cubic LiPd2Mn [Fm-3m], fixed MnPd2Ga cell; DFT-PBEsol; magnetic moment 1.12 μB/atom
Sb2TeO6 [Aea2]; TASK (remark: doubtful); hole mass (harmonic mean over directions) 1.281 m_e
triclinic Cu3As2O8 [P-1]; DFT-HSE06 (remark: not the ground state); volume 12.3 Å³/atom [expt.: Cu3As2O8 (P21/c): volume = 11.37 Å³/atom (diffraction)]
Ca4Mg4Si3Ge [I4mm], +1.5% biaxial strain in the (001) plane; PET-MAD-S 1.6 (machine-learned potential); volume 23.8 Å³/atom
rhombohedral magnesium metagermanate (MgGeO3) [R3], -3.6% isotropic strain within the (0001) plane; HSE06+BSE; refractive index at 589 nm with excitons 1.929 [expt.: unstrained MgGeO3 (phase not stated): refractive index = 1.741 (at 589 nm, least principal value)]
trigonal HfSrN2O8 [P-3]; DFT-PBEsol; volume 11.4 Å³/atom
tetragonal MoCa2O4 [I4/mmm]; r2SCAN+rVV10; density of states within about 0.2 eV of the Fermi level 0.340 states/eV per atom
zinc aluminate spinel [Fd-3m], -0.5% uniaxial deformation along [110]; DFT-r2SCAN; calculated smallest direct gap 4.773 eV
triclinic ordered OsSbTe0.5S0.5 [P-1], -1.2% uniaxial deformation along [010]; HSEsol; calculated band gap 1.26 eV
tetragonal InLi2Y2 [P4/mbm]; DFT (LDA) (remark: doubtful); density of states within about 0.2 eV of the Fermi level 1.061 states/eV per atom
monoclinic InMgF5 [C2/c]; DFT-HSE06; calculated smallest direct gap 6.986 eV
YGe [P63/mmc], started as wurtzite; DFT-r2SCAN; density of states within about 0.2 eV of the Fermi level 1.138 states/eV per atom; mean Fermi velocity 2.988 10⁵ m/s; energy relative to the Cmcm structure 563.5 meV/atom
orthorhombic Ni3Co3FeMn [Cccm], +2% isotropic strain within the (001) plane; DFT-PBEsol; density of states within about 0.4 eV of the Fermi level 1.238 states/eV per atom; spin polarisation near the Fermi level -8.85 %; largest spin moment on one atom 2.687 μB; energy relative to the unstrained cell 5.045 meV/atom; mean in-plane stress, positive in tension 3.603 GPa
monoclinic Au5Mo [P2/m], +1.6% isotropic strain within the (001) plane; HISS; magnetic moment 0.00 μB/atom
tetragonal Ag2Ta3 [I4/mmm]; MACE-MPA-0 (machine-learned potential); bulk modulus 120 GPa
cubic Rb3SF [Pm-3m]; DFT-HSE06; lattice constant a 5.338 Å; density 3.357 g/cm³; mean distance to the nearest neighbour 2.890 Å
rhombohedral Mn2Mg5Se3Te4 [R3m]; PET-OMat-S+D3(BJ) (machine-learned potential); shear modulus (Hill average) 11.23 GPa; Young's modulus (Hill average) 30.97 GPa; elastic constant C11 61.18 GPa; elastic constant C12 34.71 GPa; elastic constant C13 30.99 GPa; elastic constant C33 65.76 GPa
orthorhombic Nb3P4 [Immm]; vdW-DF; volume 16.6 Å³/atom
tetragonal Ga2TiZn [P4/mmm]; TM; density of states within about 0.2 eV of the Fermi level 0.267 states/eV per atom; mean Fermi velocity 7.110 10⁵ m/s
monoclinic Li4Si2S5O [Cm]; SevenNet-0 (machine-learned potential) (remark: without LO-TO splitting); highest zone-center phonon 576 cm-1
cubic SnBa6O8 [Fm-3m]; DFT-HSE06; calculated band gap 2.91 eV
VTa2Si2 [P4/mbm]; MACE-MPA-0 (machine-learned potential); volume 14.6 Å³/atom
orthorhombic Y4CSeS [Imma]; DFT-PBEsol; volume 23.1 Å³/atom
trigonal SnHfS4 [P-3m1], fixed HfTiS4 cell; GW (G0W0 from PBEsol); calculated smallest direct gap 2.027 eV
hexagonal AgCu2 [P63/mmc]; DFT-HSE06 (remark: doubtful: it includes the strain energy of another functional's geometry); formation energy 0.16 eV/atom
orthorhombic CoPt4Mo3 [Cmm2]; DFT-r2SCAN; calculated band gap 0.00 eV
KAgPtF6 [P312], -2% biaxial strain in the (0001) plane; DFT-r2SCAN; strain normal to the (0001) plane 4.184 %
trigonal Hf2TaPb3O9 [P-3m1]; DFT-PBEsol; density of states within about 0.4 eV of the Fermi level 0.304 states/eV per atom
tetragonal PbSn3Au2 [P42/mcm]; DFT-HSE06 (remark: doubtful: the k-mesh, or the interpolation on it, may be too coarse); density of states within about 0.4 eV of the Fermi level 0.512 states/eV per atom
tetragonal GaNi2Fe [P4/mmm], P = 7.5 GPa; HSEsol; density of states within about 0.2 eV of the Fermi level 0.227 states/eV per atom; spin polarisation near the Fermi level 9.54 %; largest spin moment on one atom 3.160 μB
hexagonal vanadium ditelluride (VTe2) [P63mc], +2.25% isotropic strain within the (0001) plane; DFT-HSE06; largest spin moment on one atom 1.810 μB
monoclinic sulfur (S) [C2/c], P = 4 GPa; HSE06+D3; calculated band gap 2.95 eV [expt.: S (Fddd) at ambient pressure: band gap = 2.5 eV]